GaC3NH12 (R3m): calculated and measured properties

### Volume
| source | value | notes |
|---|---|---|
| lab | 9.78 Å³/atom | 150 K, diffraction |
| rVV10 | 9.174 Å³/atom | calculated |
| LDA | 8.188 Å³/atom | calculated |
| vdW-DF2 | 9.728 Å³/atom | calculated |
| SCAN+rVV10 | 8.921 Å³/atom | calculated |
| HSE06+D3 | 9.34 Å³/atom | calculated |
| PET-MAD-S 1.6+D3(BJ) (machine-learned potential) | 9.552 Å³/atom | calculated |
| r2SCAN+rVV10 | 9.13 Å³/atom | calculated |
| HSE06+D3(BJ) | 9.102 Å³/atom | calculated |
| r2SCAN+D3(BJ) | 9.011 Å³/atom | calculated |
| PET-OMAD-S+D3(BJ) (machine-learned potential) | 8.79 Å³/atom | calculated |
| BEEF-vdW | 10.5 Å³/atom | calculated |
| rev-vdW-DF2 | 9.31 Å³/atom | calculated |
| vdW-DF3-opt1 | 8.927 Å³/atom | calculated |
| SevenNet-0+D3(BJ) (machine-learned potential) | 9.16 Å³/atom | calculated |

### Lattice constant c
| source | value | notes |
|---|---|---|
| lab | 6.665 Å | 150 K, diffraction |
| HSE06+D3 | 6.623 Å | calculated |
| rVV10 | 6.569 Å | calculated |

### Lattice constant a
| source | value | notes |
|---|---|---|
| lab | 9.297 Å | 150 K, diffraction |
| HSE06+D3 | 9.11 Å | calculated |
| rVV10 | 9.068 Å | calculated |